DFT results

When I incorporated on the Se sublattice (next to 4 Cd) in ZnCd₂S₂Se [R3] (sublattice concentration 1/4) is calculated with hybrid DFT (HSE06), the theoretical widest band gap in the vicinity of the Fermi level is 1.586 eV and the theoretical HOMO-LUMO energy gap ΔE_HL is 0.000 eV.
When a neutral C vacancy (site 2 of 3) in Zr2Ti3C5 [R-3m] (40-atom cell, from the pure elements) is calculated with DFT (r2SCAN), the formation energy E_f is 1.22 eV.
We ran DFT (PBEsol) on a neutral Ta vacancy (site 2 of 3) in Ta6Nb2CN3 [P2/m] (24-atom cell) and found that its density of states N(E) averaged over approximately E_F ± 0.4 eV is 0.431 states/eV per atom.
When AlLa₆Te₂ [P6̄2m] is calculated with PET-MAD-S 1.6 (machine-learned potential), the second-order elastic constant C44 is 22.58 GPa, the Poisson's ratio ν_H in the Hill approximation is 0.360, the longitudinal wave velocity of the polycrystalline aggregate is 3.079 km/s, the transverse wave speed c_T in a polycrystalline solid is 1.441 km/s and the Debye temperature from elastic wave velocities is 151.3 K.
When a neutral F vacancy (next to 2 Li and 1 Mn) in Li2MnF5 [C2/c] (32-atom cell) is calculated with r2SCAN+rVV10, the cell spin magnetic moment is 1 Bohr magnetons and the max. atomic spin moment m_s is 4.208 Bohr magnetons.
We ran DFT (r2SCAN) on a neutral vacancy on the Cu sublattice in Cu₄Pd₈Y [C2/m] (simulation box of 26 atoms) and found that its average outward relaxation of the first-neighbor shell around the defect is -0.030 Å and its maximum atomic displacement in the host lattice is 0.116 Å.
When InZnBa [C2/m] is calculated with r2SCAN+SOC, the density of states N(E) averaged over approximately E_F ± 0.4 eV is 0.649 states/eV per atom.
When a (111) film of CmPd3 (about 7 Å thick, with Hf for the outermost Cm) is calculated with DFT (PBEsol), the magnetic moment per atom is 0.58 μB/atom.
We ran DFT (LDA) on the (10-10) surface of Mo2CoNi2Si4 [P-3m1] (13.0 Å film) (remark: doubtful: it includes the strain energy of another functional's geometry) and found that its E_surf is 2.12 J/m².
When HgZrS₂ [R3̄m] is calculated with GW (G0W0 from r2SCAN), the theoretical bandgap is 1.26 eV.
We ran DFT (PBEsol) on Ga₂In₂NAs₃ [Pmm2] and found that its theoretical bandgap is 0.00 eV.
When O incorporated on the N sublattice in GaTi₃N₂ [P6₃/mmc] (sublattice concentration 1/16) is calculated with DFT (r2SCAN), the lattice parameter along the a axis is 2.990 Å, the c-axis lattice parameter is 18.20 Å, the average distance from the dopant site to its 6 nearest neighbors is 2.155 Å and the volume change per atom is -0.083 %.
When an atomically thin sheet of Sn₃Zr₂Se₁₀ [C2/m] (1L) is calculated with HSE06+D3, the cleavage energy is 0.22 J/m².
We ran optPBE-vdW on a (100)-oriented surface of Cu₃CoTi₄ [I4mm] (thickness t = 10.7 Å) and found that its density of states N(E) averaged over approximately E_F ± 0.2 eV is 0.875 states/eV per atom.
When a (001)-oriented surface of Ni₂Nb [I4/mmm] (thickness t = 11.7 Å) is calculated with hybrid DFT (HSE06) (remark: doubtful: it includes the strain energy of another functional's geometry), the E_surf is 2.59 J/m².
We ran BEEF-vdW on Ni6Cu7Al [Amm2] and found that its density of states N(E) averaged over approximately E_F ± 0.4 eV is 0.901 states/eV per atom and its max. atomic spin moment m_s is 0.000 Bohr magnetons.
We ran DFT (r2SCAN) on a (0001)-oriented surface of manganese [P6₃/mmc] (thickness t = 15.9 Å) and found that its E_surf is 2.93 J/m².
We ran hybrid DFT (HSE06) on ZnCuNiZr [F4̄3m] and found that its density of states N(E) averaged over approximately E_F ± 0.4 eV is 0.569 states/eV per atom.
When Ga₄Zn₃Sr₂Si [P4̄m2] is calculated with HISS, the density of states N(E) averaged over approximately E_F ± 0.4 eV is 0.267 states/eV per atom.
We ran DFT (PBEsol) on HfIrRhSn [I-4m2] (remark: doubtful) and found that its density of states N(E) averaged over approximately E_F ± 0.4 eV is 0.430 states/eV per atom.
When K incorporated on the Ba sublattice in Ga₆IrBa [P4/mmm] (sublattice concentration 1/4) is calculated with DFT (LDA), the density of states N(E) averaged over approximately E_F ± 0.4 eV is 0.387 states/eV per atom.
When a neutral vacancy on the Ca sublattice in FeCaOSe [Pnma] (simulation box of 32 atoms) is calculated with hybrid DFT (HSE06), the theoretical widest band gap in the vicinity of the Fermi level is 0.741 eV, the theoretical HOMO-LUMO energy gap ΔE_HL is 0.741 eV, the cell spin magnetic moment is 0.000 Bohr magnetons and the max. atomic spin moment m_s is 3.752 Bohr magnetons. In the lab, FeCaOSe (Pnma) shows an optical gap of 1.83 eV (taking the gap as indirect, at room temperature, by optical absorption, on a single crystal).
We ran PBEsol+DMFT on Mo incorporated on the Sc sublattice (site 1 of 2) in scandium(III) sulfide [Fddd] (sublattice concentration 1/16) and found that its maximum long-time d-shell magnetic moment in the paramagnetic phase is 2.555 Bohr magnetons and its largest instantaneous d-shell magnetic moment is 2.866 Bohr magnetons.
We ran hybrid DFT (HSE06) on I incorporated on the Te sublattice (3-fold site) in Chevrel-phase Mo₃Te₄ (sublattice concentration 1/16) and found that its theoretical widest band gap in the vicinity of the Fermi level is 1.122 eV and its theoretical HOMO-LUMO energy gap ΔE_HL is 0.000 eV. Experiment gives undoped Mo3Te4 (hR15, R-3) a band gap of 0 eV (a metal, no gap).